Calculated properties

orthorhombic Pd3Ti2 (space group No. 63) was studied in DFT-PBEsol, where its unit cell dimension a equals 14.09 angstrom, its lattice parameter b equals 4.687 angstrom, its c-axis lattice parameter equals 4.561 angstrom, its crystal density equals 9.148 g cm⁻³, its mean nearest-neighbour (NN) spacing equals 2.611 angstrom and its min. internuclear distance equals 2.590 angstrom. As measured, it has a = 14.33, b = 4.64, c = 4.61 Å (diffraction, on the paper's own axes).